First-principles data

- Ca3Ag2Zn2P4 (P-3m1): DFT (PBEsol) cell volume per atom 20 Å³/atom
- Cd5Zn2Se2Te5 (R3m), +2.4% uniaxial strain along [0001]: r2SCAN meta-GGA cell volume per atom 32 Å³/atom
- AgCu2GaTe4 (Pmm2): DFT (PBEsol) cell volume per atom 27 Å³/atom
- Ca2PtAu (Amm2), +1.2% uniaxial strain along [100]: r2SCAN+SOC cell volume per atom 24 Å³/atom
- MnCo4Al5 (P4/mmm), -0.75% uniaxial strain along [100]: PET-OMat-S (machine-learned potential) cell volume per atom 12 Å³/atom
- Ti2Te3 (R-3), -1.5% biaxial strain in the (10-10) plane: PET-OMat-S (machine-learned potential) cell volume per atom 25 Å³/atom
- PbTaNO2 (Imma): SevenNet-0 (machine-learned potential) cell volume per atom 14 Å³/atom
- MgCd3Zn2S6 (P3m1): PET-MAD-S 1.6 (machine-learned potential) cell volume per atom 23 Å³/atom
- TaVO4 (Pmc2_1): r2SCAN-L cell volume per atom 12 Å³/atom
- MgHg3S4 (R3m), +2% uniaxial strain along [1-100]: DFT (PBEsol) cell volume per atom 25 Å³/atom
- Hg3STe2 (P1): r2SCAN meta-GGA cell volume per atom 31 Å³/atom
- In4Al3P5As2 (R3m), at 2 GPa: DFT (PBEsol) cell volume per atom 23 Å³/atom
- W4Se5S3 (Cm): PET-MAD-S 1.6+D3(BJ) (machine-learned potential) cell volume per atom 20 Å³/atom
- MgZn5Se6 (P3m1): DFT (PBEsol) cell volume per atom 23 Å³/atom
- La2ZnPtO6 (P2_1/c): r2SCAN meta-GGA cell volume per atom 13 Å³/atom
- L10 VRh, at 3 GPa: PET-OMAD-S (machine-learned potential) cell volume per atom 13 Å³/atom; vs measured: VRh (P4/mmm) at ambient pressure: volume = 13.58 Å³/atom (diffraction)
- Hf4InC2Sb (P-6m2), at 5 GPa: DFT (PBEsol) cell volume per atom 17 Å³/atom
- CdHg2Zn2Se5 (R3m): r2SCAN meta-GGA cell volume per atom 27 Å³/atom
- CaBeP2Te3Se3 (P1): HSE06+D3 cell volume per atom 29 Å³/atom
- CdMg3O4 (Pmm2): HSE06 hybrid DFT cell volume per atom 13 Å³/atom
- trilithium tantalate (I-43m): r2SCAN+SOC cell volume per atom 9 Å³/atom; vs measured: Li3TaO4 (C2/c): volume = 9.43 Å³/atom (293 K, diffraction)
- RbCo3O6 (C2/m), +1% biaxial strain in the (010) plane: SevenNet-l3i5 (machine-learned potential) cell volume per atom 14 Å³/atom
- Ag5Te2Se (C2/c), -1.2% biaxial strain in the (001) plane: DFT (PBEsol) cell volume per atom 24 Å³/atom
- Sb7O5F11 (C2), at 2.5 GPa: DFT (PBEsol) cell volume per atom 14 Å³/atom
- CsGeO6Br (P312): r2SCAN meta-GGA (remark: doubtful: two programs disagree under PBEsol) cell volume per atom 16 Å³/atom
- Pt2CoRu5Al8 (I4/mmm), -1% biaxial strain in the (100) plane: DFT (PBEsol) cell volume per atom 13 Å³/atom
- monoclinic barium bismuth oxide (C2/m): r2SCAN meta-GGA cell volume per atom 17 Å³/atom; vs measured: volume = 16.35 Å³/atom (diffraction)
- Ru2CoPtNi2 (P4mm): PET-OMat-S (machine-learned potential) cell volume per atom 13 Å³/atom
- Na3VTe4 (R3m): r2SCAN meta-GGA cell volume per atom 31 Å³/atom
- Ga3AlBSb5 (R3m): r2SCAN meta-GGA cell volume per atom 27 Å³/atom
- LaNi (Cmcm), -2% biaxial strain in the (001) plane: r2SCAN meta-GGA cell volume per atom 22 Å³/atom
- CoPtPdCu (F-43m): r2SCAN meta-GGA cell volume per atom 13 Å³/atom